Sr2RuZrO6 (P4/mmm) (under 8 GPa) was studied in DFT (PBE), where its computed VBM–CBM gap equals 0.00 eV. Within revTPSS, ordered Cs0.5Rb0.5AgF3 (I422) is found to have a density of electronic states g(E) within roughly 0.4 eV on either side of the Fermi level of 0.255 states/eV per atom. Within DFT (PBE), ordered CoNiGe0.5Si1.5 (Pm) (+1.5% biaxial strain parallel to (001)) is found to have a density of electronic states g(E) within roughly 0.2 eV on either side of the Fermi level of 0.376 states/eV per atom, a strain energy per atom of 4.806 meV atom⁻¹ and an average in-plane stress (tensile positive) of 4.140 GPa. Within DFT (LDA), Ru2Co2CuAl3 (P2/m) (-1.5% biaxial strain parallel to (001)) is found to have a density of electronic states g(E) within roughly 0.2 eV on either side of the Fermi level of 0.956 states/eV per atom. Ir9Ni3C5 (P-62m) was studied in DFT (PBE), where its maximum site-projected spin moment equals 0.730 μ_B. Within DFT (PBE), SnGe2Se3 (C2/m) (under 3 GPa) is found to have a unit cell dimension a of 20.92 Å, a lattice parameter b of 4.025 Å, a unit-cell edge length c of 7.008 Å, a crystal density of 5.974 g/cm3, an average nearest-neighbor distance ⟨d_NN⟩ of 2.803 Å and a min. Ge–1NN distance of 2.777 Å. Mg2ZrGeN4 (Cm) was studied in DFT (PBEsol), where its mean distance between the magnesium site and the 3 closest atoms equals 2.065 Å. Within GFN1-xTB (tight binding), W7Ta (P-4m2) (remark: without LO-TO splitting) is found to have an ω_max(Γ) of 399 cm-1. Within PBE+U, Gd3Au6Sn3Si2 (Pmmn) is found to have a net spin moment of 0.00 Bohr magnetons per atom. Sn2CoZnS4 (P4/mmm) was studied in PET-OMat-S (machine-learned potential) (remark: without LO-TO splitting), where its ω_max(Γ) equals 449 cm-1. wurtzite GaN (P63mc) was studied in DFT (PBEsol), where its bulk modulus B equals 188 GPa. Measurements on it find a bulk modulus of 194 GPa (hexagonal, Voigt average of measured single-crystal stiffnesses). SnZr3Ge4 (P-43m) was studied in MACE-MPA-0 (machine-learned potential) (remark: without LO-TO splitting), where its ω_max(Γ) equals 179 cm-1. C54 titanium disilicide was studied in PW91, where its volume equals 14.3 Å^3/atom. When it is measured, the volume is 14.14 Å³/atom (diffraction). K2PdBr4 (P4/mmm) was studied in DFT (PBEsol), where its volume equals 33.1 Å^3/atom. In the lab, K2PdBr4 (P4/mmm) shows a volume of 33.79 Å³/atom (diffraction). Within DFT (LDA), MgY2S4 (P-6m2) is found to have a heat of formation of -1.77 eV atom⁻¹. Within DFT (PBEsol), Mg2P2O7 (C2/m) (on the lattice of Mg2As2O7) is found to have a CBM effective mass of 0.44 m_e.